* tetragonal MnPd3Zn4 (P4/mmm), +2% biaxial strain in the (001) plane: PBEsol perpendicular strain ε⊥ along the (001) normal -2.431 %
* triclinic C19H14F6N2 (P-1), at 0.5 GPa: r2SCAN+D3(BJ) (remark: doubtful: the cell isn't fully relaxed) average volume per atom 10 Å^3/atom [measured: C19H14F6N2 (P-1) at ambient pressure: volume 10.38 Å³/atom (90 K, diffraction)]
* tetragonal tantalum dioxide (TaO2) (I4_1/a), +3% shear strain between [110] and [001]: MACE-MPA-0 (machine-learned potential) E_strained − E_unstrained 2.987 meV per atom, τ 2.662 GPa
* hexagonal Zr4HfSiN2 (P-6m2): PBEsol compression modulus 157 GPa
* Ta3Co5 (Cmmm), at 16 GPa: r2SCAN longest Ta bond length in the first coordination shell 2.904 angstrom, relative volume change -5.536 %
* cubic CoBiO3 (Pm-3m): AM05 calculated bandgap energy 0.0 eV [measured: CoBiO3 (tetragonal perovskite, P4mm): band gap 1.7 eV (powder, soft X-ray emission and absorption)]
* trigonal NbWCN (P3m1), at 6 GPa: r2SCAN relative volume change -1.782 %
* monoclinic ordered Ba0.5Sr0.5CoRh2In4 (P2/m): HSE06 calculated bandgap energy 0.0 eV
* rhombohedral antimony (Sb) (R-3m): r2SCAN+D3(BJ) N(E) within ~0.2 eV of EF 0.173 states/eV per atom
* hexagonal MnFeGe (P6_3/mmc), at 9 GPa: PBEsol magnetic moment 0.9 Bohr magnetons per atom
* rhombohedral ordered CdSe0.6Te0.4 (R-3m): r2SCAN enthalpy of formation -0.5 eV/atom
* LuIn2 (P6/mmm): r2SCAN+SOC N(E) within ~0.2 eV of EF 0.378 states/eV per atom, Fermi-surface average of vF 6.484 10⁵ m/s
* cubic RhBiSe (P2_13), +3% biaxial strain in the (111) plane: MS0 calculated bandgap energy 0.3 eV
* MnAg2 (C2/m): optPBE-vdW enthalpy of formation 0.2 eV/atom
* rhombohedral Ba2ZnB2O6 (R-3m): MACE-MPA-0+D3(BJ) (machine-learned potential) enthalpy of formation -2.7 eV/atom
* triclinic C8H20Cu2I2N4S4 (P-1): r2SCAN+D3(BJ)-ATM calculated bandgap energy 2.2 eV
* CaIn2As (P4/mmm): WC average volume per atom 24 Å^3/atom
* trigonal ordered SnS0.5Te1.5 (P-3m1): SOGGA N(E) within ~0.4 eV of EF 0.513 states/eV per atom
* monoclinic Nb12O29, +0.8% biaxial strain in the (100) plane: r2SCAN average volume per atom 14 Å^3/atom [measured: unstrained Nb12O29 (C2/m): volume 13.96 Å³/atom (diffraction)]
* tetragonal Ti2Fe2Ir2SnAl (P-4m2), -3% uniaxial strain along [110]: SCAN+rVV10 magnetic moment 0.1 Bohr magnetons per atom
* orthorhombic Y5Ga3N8 (C222): mBJ hole effective mass (harmonic mean over directions) 0.533 m0, median energy of optical transitions 6.444 eV
* zinc-blende cadmium oxide: PBEsol G_VRH 15.79 GPa, Hill Young's modulus EH 45.11 GPa, energy relative to wurtzite 11.77 meV per atom, isotropic Poisson ratio (VRH) 0.428
* hexagonal Ti5Sn3 (P6_3/mcm): PBEsol average volume per atom 18 Å^3/atom [measured: volume 19.13 Å³/atom (diffraction)]
* orthorhombic Co2PtNi (Pmma), at 8 GPa: rMS-RPBEl N(E) within ~0.2 eV of EF 0.820 states/eV per atom, spin polarisation near the Fermi level -51.25 %, highest spin magnetic moment among all atomic sites 1.877 Bohr magnetons
* trigonal copper(I) hexafluoroantimonate (CuSbF6) (P-3m1): SevenNet-0 (machine-learned potential) average volume per atom 18 Å^3/atom
* orthorhombic YIn3AlN5 (Imm2), on the lattice of ScIn3AlN5: HSE06 compression modulus 179 GPa
* orthorhombic Hf3PO (Cmcm): r2SCAN compression modulus 181 GPa
* rhombohedral Hf2InN (R-3m): MS1 (remark: doubtful) Fermi-surface average of vF 4.728 10⁵ m/s
* triclinic CaZrSiGeO7 (P1): r2SCAN calculated bandgap energy 5.2 eV
* triclinic C16H12N8Se2 (P-1), at 4.5 GPa: rVV10 (remark: doubtful) CBM effective mass 3.16 m0
* rhombohedral Fe3Cu2 (R-3m): MACE-MPA-0 (machine-learned potential) (remark: not the ground state) lowest Γ-point phonon frequency excluding acoustic modes (imaginary reported as negative) 55.82 cm-1
* tetragonal PtNi4 (I4/m), +2.4% biaxial strain in the (001) plane: MEAM (force field) E_strained − E_unstrained 10.79 meV per atom, mean in-plane stress (negative in compression) 6.173 GPa